Calculated properties

DFT (PBE) run on tetragonal FeSb2 (iron diantimonide) [I4/mcm] finished: total magnetic moment per atom = 0.00 μ_B/atom
HSEsol run on trigonal Ge2VSbSe5 [P3m1] finished: total magnetic moment per atom = 0.22 μ_B/atom
DFT (PBE) run on tetragonal Pd4Fe3Mn [I4/mmm] finished: total magnetic moment per atom = 1.75 μ_B/atom
DFT (r2SCAN) run on TiFeH2 [Pmma] finished: total magnetic moment per atom = 0.49 μ_B/atom
DFT (r2SCAN) run on orthorhombic NiLi4F7 [Pmn21] finished: total magnetic moment per atom = 0.00 μ_B/atom
DFT (PBE) run on L10 NiPt [P4/mmm], spins alternating (001) planes finished: total magnetic moment per atom = 0.00 μ_B/atom; vs observed: NiPt (disordered, Fm-3m): saturation moment per atom = 0.25 μB (disordered, vibrating sample magnetometer)
vdW-DF-C09 run on orthorhombic Fe2P (diiron phosphide) [Pnma] finished: total magnetic moment per atom = 0.51 μ_B/atom; vs observed: Fe2P (hexagonal Fe2P type, P-62m): saturation moment per atom = 0.9567 μB (magnetisation)
DFT (PBEsol) run on tetragonal Pt3Co3Fe2 [P-4m2], sheared by +1.5% between the [001] and [100] axes finished: total magnetic moment per atom = 1.48 μ_B/atom
DFT (PBE) run on orthorhombic NbRuO4 [Cmmm] finished: total magnetic moment per atom = 0.17 μ_B/atom
DFT (PBEsol) run on monoclinic VNbTi2O8 [Cm], biaxially strained by -2% in the (001) plane finished: total magnetic moment per atom = 0.16 μ_B/atom
PBE+U run on cubic Ni4Mn3LuO12 [Im-3] finished: total magnetic moment per atom = 0.80 μ_B/atom
PBE+U run on tetragonal Ga16Rh3Eu4 [P4/mmm] finished: total magnetic moment per atom = 0.00 μ_B/atom